DFT results

Within PBEsol, Au3AlGa2Te6 [Cm] is found to have a V/N of 30 A^3/atom. The (11-20) surface of IrPtAu2 [P-6m2] (6.9 Å film) was studied in LDA, where its work function Φ equals 5.4 eV. CdSiS3 [P3m1, trigonal] was studied in PBE+D3(BJ), where its lowest ω_opt(Γ) (< 0 if imaginary) equals 31.02 cm-1. C15 LaRu2 [Fd-3m, cubic] was studied in PBE, where its lattice parameter a equals 7.713 angstrom. As measured, LaRu2 (Fd-3m) has a = 7.702 Å (cubic Laves phase, MgCu2 type). Within PBEsol, a (100)-oriented surface of petříčekite (copper diselenide) (7.5 Å thick layer) is found to have a mean nearest-neighbour distance of 2.369 angstrom, a film thickness measured between the outermost atomic centers of 6.883 angstrom and a smallest interatomic separation of 2.350 angstrom. Within r2SCAN, ZnTe (zinc telluride) is found to have a VRH shear modulus G of 25.25 GPa, a VRH-averaged elastic modulus E of 64.82 GPa, a C11 of 71.76 GPa, a C12 of 38.96 GPa, a C44 of 33.72 GPa and an isotropic Poisson ratio (VRH) of 0.283. Experimentally, it has a shear modulus of 23 GPa (polycrystal, 298 K), a Young's modulus of 61.1 GPa, a C11 of 73.7 GPa, a C12 of 40.78 GPa (cubic, single crystal, 298 K, constant E), a C44 of 30.8 GPa (cubic) and a Poisson's ratio of 0.3 (isotropic average of measured elastic constants). Within r2SCAN+SOC, the Nb3WSi8 (010) surface [Immm, orthorhombic] (12.2 Å thick layer) (remark: doubtful: it includes the strain energy of another functional's geometry) is found to have an E_surf of 2.0 J m⁻². hexagonal barium chloride was studied in PBEsol, where its V/N equals 28 A^3/atom. Measurements on BaCl2 (Fm-3m) find a volume of 32.95 Å³/atom (diffraction). In2CS [R3m, rhombohedral] was studied in MACE-MPA-0 (machine-learned potential) (remark: without LO-TO splitting), where its highest Γ-point phonon frequency equals 444 cm-1. Within PBEsol, the CsInO2 (11-20) surface [P63/mmc, hexagonal] (8.5 Å thick layer) is found to have an ionisation energy of 3.5 eV. Within PBEsol, the orthorhombic dicobalt phosphide (010) surface (6.9 Å thick layer) is found to have a mean nearest-neighbour distance of 2.175 angstrom, a film thickness measured between the outermost atomic centers of 5.283 angstrom and a smallest interatomic separation of 2.148 angstrom. Within PBE+D3(BJ), a freestanding sheet of ScSbSeTe2 [R3m, rhombohedral] (2 layers thick) is found to have a mean nearest-neighbour distance of 2.880 angstrom, a height difference Δz between the highest and lowest atoms of 16.77 angstrom and an average layer-to-layer distance of 9.870 angstrom.